Calculations on Y2Cu4As5 (I4/mmm) (+1.6% uniaxial strain along [110]) with HISS yield a computed energy gap of 0.00 eV.
Calculations on Y2Co5P2 (P4/mmm) (+3% biaxial strain parallel to (001), zero out-of-plane strain) with HSE06 yield a computed energy gap of 0.00 eV.
With MACE-MPA-0 (machine-learned potential), we obtain for CaAu5Ga2 (Immm) (remark: without LO-TO splitting) a top zone-centre optical mode of 195 cm-1.
Calculations on KZn4As3 (P4/mmm) with r2SCAN yield an E_f of -0.39 eV/atom.
With LDA, we obtain for SnPt2S3Se3 (P3m1) ((0001) in-plane biaxial strain of -1.6%) a computed energy gap of 0.46 eV.
Calculations on Cd8S6TeSe (Pm) with SevenNet-0 (machine-learned potential) yield a mean atomic volume of 27.8 Å³ per atom.
Calculations on MgCdC2N4 (R-3m) with RPA@r2SCAN (remark: doubtful: it includes the strain energy of another functional's geometry) yield an E_f of -0.26 eV/atom.
Calculations on C18H4Cl4As4S4 (P-1) (P = 2 GPa) with LDA yield a computed energy gap of 0.67 eV.
With PBEsol, we obtain for rock-salt mercuric sulfide a mean atomic volume of 20.3 Å³ per atom. Measurements on HgS (F-43m) find a volume of 25.05 Å³/atom (diffraction).
With r2SCAN, we obtain for Hf2MnRu3 (R-3m) a mean density of states in a window of roughly ±0.2 eV centred on EF of 0.627 states/eV per atom, a spin polarization P close to the Fermi level of 12.19 % and a largest on-site spin moment of 3.207 μ_B.
Calculations on Ta3NbO10 (P1) with WC yield a computed Eg^dir of 3.124 eV.
With HSE06, we obtain for K2AcBiS4 (P2/m) a computed energy gap of 2.69 eV.